Computed values

Q: What does PBEsol+D3(BJ) give for In2Cu2Te3S [C2, No. 5] (remark: doubtful: the gap is so narrow that the bands may be crossed or inverted)?
A: The theoretical band-gap energy is 0.08 eV.

Task: estimate the r²SCAN+rVV10 result for Co2MgAsP [Fmm2, No. 42] (Fmm2 order) (remark: doubtful: it includes the strain energy of another functional's geometry).
Answer: energy relative to the I4mm ordering -26.08 meV/atom

Task: estimate the PBEsol result for Au2Pt7 [P-31m] (on the lattice of Ru2Pt7).
Answer: N(E) within ~0.2 eV of EF 1.251 states/eV per atom, polycrystalline shear modulus in the Voigt-Reuss-Hill approximation 77.85 GPa, polycrystalline Young's modulus (Hill) 217.1 GPa, elastic stiffness coefficient c11 464.2 GPa, elastic stiffness coefficient c12 278.4 GPa and elastic stiffness coefficient c13 276.3 GPa

Task: estimate the LDA result for WC [P4/nmm, No. 129] (+0.75% biaxial strain in the (100) plane).
Answer: N(E) within ~0.2 eV of EF 0.489 states/eV per atom and mean carrier speed at the Fermi energy 6.987 10⁵ m/s

When SiO2 (P42/mnm) is measured, the optical gap is 8.75 eV (single crystal, 290 K, optical absorption threshold).
Q: What does HSE06 give for α-quartz SiO2 [P3221]?
A: The theoretical direct band gap is 8.081 eV.

Q: What does TPSS give for PtSn2WS8 [P2/m, No. 10]?
A: The theoretical band-gap energy is 0.00 eV.

Task: estimate the vdW-DF-cx result for V3CrP4 [Pm, No. 6] (-1% biaxial strain in the (001) plane).
Answer: theoretical band-gap energy 0.00 eV

Task: estimate the LDA result for Zn5Pd4Rh [P4/mmm, No. 123].
Answer: N(E) within ~0.2 eV of EF 0.279 states/eV per atom

As measured, BiOF (P4/nmm) has a band gap of 3.64 eV.
Q: What does PBEsol+SOC give for zavaritskite (BiOF)?
A: The theoretical direct band gap is 2.675 eV.

Q: What does rev-vdW-DF2 give for SiSSe [P2_1/c, No. 14] (+2% uniaxial strain along [001])?
A: The theoretical direct band gap is 2.566 eV.

Q: What does PET-OMat-S (machine-learned potential) give for Pd9NiIn2 [P4/mmm]?
A: The lowest ω_opt(Γ) (< 0 if imaginary) is 63.34 cm-1.

Q: What does HSE06 give for NpP [P63/mmc] (remark: doubtful: it relaxed to a cell whose proportions differ from the given one's by over 8%)?
A: The total magnetic moment per atom is 2.00 μB per atom.

Q: What does BEEF-vdW give for RuCoTa [P6_3/mmc, No. 194]?
A: The volume per atom is 14.0 Å^3/atom.

Q: What does HSE06 give for IrMn [P4/mmm]?
A: The total magnetic moment per atom is 0.19 μB per atom.

Task: estimate the rVV10 result for C18H10Cl2 [P-1, No. 2] (at 2 GPa) (remark: doubtful: the cell isn't fully relaxed).
Answer: CBM effective mass 5.06 mₑ

In experiments on unstrained CrBaO4 (Pnma), the band gap is 2.63 eV.
Task: estimate the HSE06 result for CrBaO4 [I4_1/a, No. 88] (-1.5% uniaxial strain along [100], other dimensions held).
Answer: theoretical band-gap energy 3.89 eV

Q: What does r²SCAN+SOC give for CoWTaTi [F-43m, No. 216]?
A: The N(E) within ~0.2 eV of EF is 0.428 states/eV per atom.

Task: estimate the SG4 result for In4NP2As [Pm] (-2% biaxial strain in the (100) plane).
Answer: elastic strain energy 8.694 meV/atom and mean in-plane stress σ∥ (positive = tensile) -3.019 GPa

Task: estimate the LAK result for HgCdSeTe [Pmm2, No. 25] (+2% biaxial strain in the (010) plane).
Answer: theoretical band-gap energy 0.00 eV

Q: What does r2SCAN give for Au3SrBa [Amm2, No. 38] (at 6 GPa)?
A: The volume per atom is 26.1 Å^3/atom.

Task: estimate the PBEsol result for HgZn6Se7 [R3m] (remark: doubtful: the gap is so narrow that the bands may be inverted).
Answer: hole effective mass (harmonic mean over directions) 0.202 mₑ

Task: estimate the SCAN result for CaCuO2 [P4/mmm] (remark: doubtful: it includes the strain energy of another functional's geometry).
Answer: enthalpy of formation -2.06 eV atom⁻¹

Task: estimate the rev-vdW-DF2 result for Mo3S4Se2 [Cm] (+3% biaxial strain in the (001) plane, other dimensions held).
Answer: CBM effective mass 0.69 mₑ

Q: What does r2SCAN give for ScPt5 [P6/mmm]?
A: The density is 16.08 g/cm³, the mean nearest-neighbour (NN) spacing is 2.705 angstrom, the unit cell dimension a is 5.221 angstrom, the c-axis lattice parameter is 4.463 angstrom and the average Sc-site bond length (6 nearest neighbors) is 3.014 angstrom.

Q: What does MACE-MPA-0 (machine-learned potential) give for TiVFeCo [F-43m] (+0.8% biaxial strain in the (001) plane)?
A: The volume per atom is 12.5 Å^3/atom.

Q: What does HSE12 give for C6H3F3 [C2/c, No. 15] (at 4.5 GPa)?
A: The theoretical direct band gap is 5.699 eV.

Task: estimate the SevenNet-l3i5 (machine-learned potential) result for BiLa4Se2S [Fmmm, No. 69].
Answer: volume per atom 29.9 Å^3/atom

Task: estimate the rVV10 result for CSe2 [Pa-3, No. 205] (at 2 GPa).
Answer: theoretical direct band gap 1.974 eV

Experiment gives unstrained InSe (layered) a band gap of 1.29 eV (indirect).
Q: What does HISS give for InSe [C2/m, No. 12] (-2% uniaxial strain along [100])?
A: The theoretical band-gap energy is 2.05 eV.

Task: estimate the vdW-DF-C09 result for LaMg4Ge3 [P4/mmm, No. 123].
Answer: N(E) within ~0.2 eV of EF 0.345 states/eV per atom

Task: estimate the v2-sregTM result for PdZr2Si2 [Immm, No. 71].
Answer: theoretical band-gap energy 0.00 eV

Q: What does SevenNet-0 (machine-learned potential) give for V7Rh6 [R-3m]?
A: The bulk elastic modulus is 228 GPa.